DFT results

| Crystal | Space group | System | Method | Remark | Cell volume per atom [Å^3/atom] | measured |
|---|---|---|---|---|---|---|
| monoclinic MoMn3O8 | P2/m, monoclinic | - | GGA-PBE | - | 9.9 | - |
| rhombohedral Zn3GeO4 | R3m, rhombohedral | - | DFT-LDA | - | 11.9 | - |
| zinc-blende CuBr | - | +0.8% uniaxial strain along [110] | GFN1-xTB (tight binding) | - | 24.5 | unstrained CuBr (F-43m): volume 23.09 Å³/atom (diffraction) |
| monoclinic FePtPdNi | P2/m, monoclinic | +3% uniaxial strain along [100] | PET-OMat-S (machine-learned potential) | - | 13.3 | - |
| KLiS2 | P3m1 | - | GGA-PBE | - | 24.9 | - |
| rhombohedral Mn3TeO6 | R-3, rhombohedral | -0.75% biaxial strain in the (11-20) plane | r²SCAN | not the ground state | 12.0 | unstrained Mn3TeO6 (R-3): volume 12.11 Å³/atom (293 K, diffraction) |
| Rb2PdCl4 | P4/mmm | - | MACE-MPA-0 (machine-learned potential) | - | 35.4 | - |
| murashkoite (FeP) | - | - | rev-vdW-DF2 | - | 11.3 | volume 11.80 Å³/atom (diffraction) |
| Mg2Zn3O5 | I-4m2 | at 12 GPa | GGA-PBE | - | 11.3 | - |
| monoclinic TiHfCN | Pm, monoclinic | +0.8% uniaxial strain along [001] | r²SCAN | - | 11.1 | - |
| SnZnSe2 | P3m1 | - | GGA-PBEsol | - | 28.6 | - |
| orthorhombic Pb2ZrTiO6 | Pmm2, orthorhombic | -1% biaxial strain in the (001) plane | GGA-PBEsol | - | 13.5 | - |
| trigonal Bi2Se | P-3m1, trigonal | +3% biaxial strain in the (10-10) plane | GFN1-xTB (tight binding) | doubtful: the cells may differ in a second way, such as a distortion that only some of them made, so their differences needn't come from the stated change | 29.7 | - |
| trigonal In5GaN6 | P31m, trigonal | - | PET-OMat-S (machine-learned potential) | - | 15.3 | - |
| cubic W | Fm-3m, cubic | - | GGA-PBE | - | 16.4 | W (Im-3m): volume 15.85 Å³/atom (298 K, diffraction) |
| rhombohedral TaGe2Sb | R3m, rhombohedral | - | GGA-PBE | - | 21.6 | - |
| tetragonal TiTa2Nb2Ru5 | P4/mmm, tetragonal | - | SevenNet-0 (machine-learned potential) | - | 15.9 | - |
| hexagonal NbWAl | P-6m2, hexagonal | - | GGA-PBE | - | 17.0 | - |
| orthorhombic WMoO6 | Cmm2, orthorhombic | -1% uniaxial strain along [100] | GGA-PBE | - | 14.4 | - |
| orthorhombic TiSi3O8 | Immm, orthorhombic | - | rigid-ion Morse (force field) | - | 8.9 | - |
| orthorhombic Rb2Sr8Si3S5 | Fmm2, orthorhombic | - | r²SCAN | - | 31.6 | - |
| tetragonal SiWO5 | I4mm, tetragonal | at 5 GPa | GGA-PBEsol | - | 14.4 | - |
| tetragonal NiRu | P4/mmm, tetragonal | - | GGA-PBE | - | 12.4 | - |
| orthorhombic Nb2WMoSe8 | Pmm2, orthorhombic | -2.25% uniaxial strain along [001] | r2SCAN+D3(BJ) | - | 20.9 | - |
| ilmenite CdSnO3 | R-3, rhombohedral | +3% biaxial strain in the (11-20) plane | GGA-PBEsol | - | 13.5 | - |
| triclinic SnGe5Si10 | P1, triclinic | - | PET-OMat-S (machine-learned potential) | - | 22.2 | - |
| NiAuSn8 | C222 | -2% biaxial strain in the (001) plane | DFT-LDA | - | 22.2 | - |
| hexagonal BaAu2 | P6/mmm, hexagonal | - | r2SCAN+D3(BJ) | - | 27.9 | volume 27.44 Å³/atom (diffraction) |
| Ge2SSe | Pmn21 | -1.2% biaxial strain in the (010) plane | rev-vdW-DF2 | - | 21.9 | - |
| trigonal IrCuAl3 | P3m1, trigonal | - | PET-OMat-S (machine-learned potential) | - | 15.6 | - |
| orthorhombic PtPd2GaAl2 | Cmmm, orthorhombic | - | PET-OMat-S (machine-learned potential) | - | 14.8 | - |
| orthorhombic Zr2NbRu3Si3 | Amm2, orthorhombic | - | GGA-PBEsol | - | 15.2 | - |